Computed values

According to HSE06 hybrid DFT, BiO$_{7}$Sc$_{3}$ in Cmcm has a mean atomic volume of 11.9 A^3/atom.
At the r2SCAN+rVV10 level, Ti2Bi in I4/mmm (no spin) shows a mean atomic volume of 20.1 A^3/atom.
According to r2SCAN meta-GGA, Co$_{5}$Ga$_{6}$Mn in P4/mmm has a mean atomic volume of 12.0 A^3/atom.
At the r2SCAN meta-GGA level, SrCd3O4 in Cmmm shows a mean atomic volume of 13.9 A^3/atom.
According to r2SCAN+rVV10, Li2Sn2Se3 in R-3m has a mean atomic volume of 23.4 A^3/atom.
According to r2SCAN+rVV10, SSc$_{3}$Se$_{3}$ in I4$_{1}$32 has a mean atomic volume of 21.7 A^3/atom.
At the r2SCAN meta-GGA level, Bi$_{2}$Pt$_{3}$Sn in Cmcm shows a mean atomic volume of 22.1 A^3/atom.
At the r2SCAN meta-GGA level, skutterudite Sn3Ir2Te3 in R-3 shows a mean atomic volume of 26.0 A^3/atom.
According to HSE06 hybrid DFT, NiAs-type AlP in P6$_{3}$/mmc has a mean atomic volume of 15.9 A^3/atom.
At the r2SCAN+rVV10 level, O$_{3}$SiV in C2/c shows a mean atomic volume of 10.3 A^3/atom.
At the r2SCAN meta-GGA level, Ag$_{4}$GeTe$_{4}$ in P2$_{1}$/c shows a mean atomic volume of 29.5 A^3/atom.
According to r2SCAN meta-GGA, marcasite-type RuAs2 in Pnnm has a mean atomic volume of 16.9 A^3/atom. Experimentally, it has a volume of 16.61 Å³/atom (diffraction).
According to r2SCAN meta-GGA, AlBiCdTe in R3m has a mean atomic volume of 33.5 A^3/atom.
At the DFT (PBEsol) level, B19 IrW in Pmma shows a mean atomic volume of 14.7 A^3/atom. When it is measured, the volume is 14.78 Å³/atom (diffraction).
At the r2SCANh level, CdCu$_{2}$Se$_{4}$Si in I$\bar{4}$2m shows a mean atomic volume of 22.4 A^3/atom.
According to r2SCAN meta-GGA, CuNbZr in P4/nmm has a mean atomic volume of 17.5 A^3/atom.
At the r2SCAN meta-GGA level, Ag2GaBS4 in I-4 shows a mean atomic volume of 18.8 A^3/atom.
According to r2SCANh, Ba$_{4}$Nb$_{2}$O$_{12}$W in R$\bar{3}$m has a mean atomic volume of 14.3 A^3/atom.
At the r2SCAN meta-GGA level, Al$_{8}$Mn$_{4}$Nd in I4/mmm shows a mean atomic volume of 15.8 A^3/atom.
At the r2SCAN+U+rVV10 level, FeVMoO7 in P-1 shows a mean atomic volume of 14.1 A^3/atom. When FeVMoO7 (P-1) is measured, the volume is 14.30 Å³/atom (153 K, diffraction).
According to r2SCAN meta-GGA, La$_{4}$O$_{2}$Si in R$\bar{3}$m has a mean atomic volume of 24.2 A^3/atom.
At the r2SCAN+rVV10 level, tetragonal Li2SrSiTe4 in I-42m, #121 shows a mean atomic volume of 29.6 A^3/atom.
At the r2SCAN meta-GGA level, NZr$_{6}$ in P$\bar{3}$1m shows a mean atomic volume of 20.7 A^3/atom.
According to r2SCAN meta-GGA, KCO2N5 in P21/c has a mean atomic volume of 14.0 A^3/atom. As measured, KCO2N5 (P21/c) has a volume of 13.94 Å³/atom (200 K, diffraction).
According to r2SCAN+rVV10, LaNaO$_{6}$Zr$_{2}$ in Imm2 has a mean atomic volume of 13.4 A^3/atom.
According to DFT (PBEsol), RuSi$_{2}$ in Cmce has a mean atomic volume of 13.8 A^3/atom.
At the HSE06 hybrid DFT level, NaO$_{6}$ScSi$_{2}$ in C2/c shows a mean atomic volume of 11.5 A^3/atom. When it is measured, the volume is 11.38 Å³/atom (diffraction).
According to r2SCAN meta-GGA, Li3Ni4CoO8 in C2/m has a mean atomic volume of 8.4 A^3/atom.
According to r2SCAN+rVV10, AgMgGaSe3 in Cm has a mean atomic volume of 25.1 A^3/atom.
According to r2SCAN meta-GGA, Au$_{2}$Mg$_{3}$Tm in P2$_{1}$/c (no spin) has a mean atomic volume of 20.8 A^3/atom.
According to r2SCAN+U, LiO$_{6}$Si$_{2}$V in C2/c has a mean atomic volume of 10.4 A^3/atom. As measured, it has a volume of 10.33 Å³/atom (293 K, diffraction).
At the r2SCAN meta-GGA level, Ca4Ni3C5 in C2/m shows a mean atomic volume of 15.5 A^3/atom.